Task: estimate the PET-OMAD-S (machine-learned potential) result for tetragonal ordered Sn0.875Si0.125 (space group I-42m).
Answer: average volume per atom 25.5 Å3/atom

Q: What does DFT-PBE give for orthorhombic GeSiTi (1 0 0) (space group Fdd2) (thickness t = 6.1 Å) (remark: doubtful: it includes the strain energy of another functional's geometry)?
A: The surface energy γ is 1.77 J/m^2.

Q: What does DFT-r2SCAN give for rocksalt LaTe (1 1 0) (thickness t = 11.3 Å)?
A: The average distance from each atom to its closest neighbor is 3.178 Å, the distance between the top and bottom atomic planes of the slab is 9.437 Å and the minimum nearest-neighbour distance is 3.080 Å.

Task: estimate the PET-OMAD-S (machine-learned potential) result for orthorhombic Br2CuLi (1 0 0) (space group Pmn21) (thickness t = 8.0 Å).
Answer: surface energy γ 0.14 J/m^2

Q: What does PBE+D3(BJ) give for Bi6Te5Se (space group P3m1)?
A: The unit-cell parameter a is 4.387 Å and the cell length c is 23.64 Å.

Task: estimate the GFN1-xTB (tight binding) result for cubic ordered Si0.125Ge0.875 (space group P-43m).
Answer: bulk modulus K 69 GPa

Task: estimate the PBE+D3(BJ) result for Te substituting for Sb in MgAgSb (space group I-4m2) (under +1.2% of biaxial strain in the (001) plane, 1 in 8).
Answer: near-Fermi-level density of states (DOS, window half-width ≈ 0.4 eV) 0.175 states/eV per atom

When La3NbO7 (Cmcm) is measured, a = 11.176, b = 7.639, c = 7.761 Å (polycrystal, X-ray diffraction, on the paper's own axes).
Q: What does DFT-r2SCAN give for orthorhombic La3NbO7 (space group Cmcm)?
A: The unit-cell parameter a is 11.18 Å, the unit-cell edge length b is 7.556 Å, the cell length c is 7.778 Å, the calculated density is 6.282 g/cc, the average distance from each atom to its closest neighbor is 2.159 Å and the average bond length from La to its 7 closest atoms is 2.519 Å.

Q: What does SevenNet-l3i5 (machine-learned potential) give for monoclinic NbO5Ta (space group Cm)?
A: The average volume per atom is 14.4 Å3/atom.

Q: What does DFT-PBEsol give for the (110) surface of Hf2Au (space group I4/mmm) (9.1 Å film)?
A: The electron work function is 3.94 eV.

Measurements on N4Si3 (amorphous) find a static permittivity of 7.5.
Task: estimate the DFT-PBE result for gamma-N4Si3 (space group Fd-3m).
Answer: total (electronic + ionic) dielectric constant 12.8

Q: What does DFT-PBE give for monoclinic Pt3Se2Te4 (space group Cm)?
A: The unit-cell parameter a is 12.72 Å, the unit-cell edge length b is 3.996 Å, the cell length c is 8.789 Å and the conventional unit-cell parameter β is 95.26 °.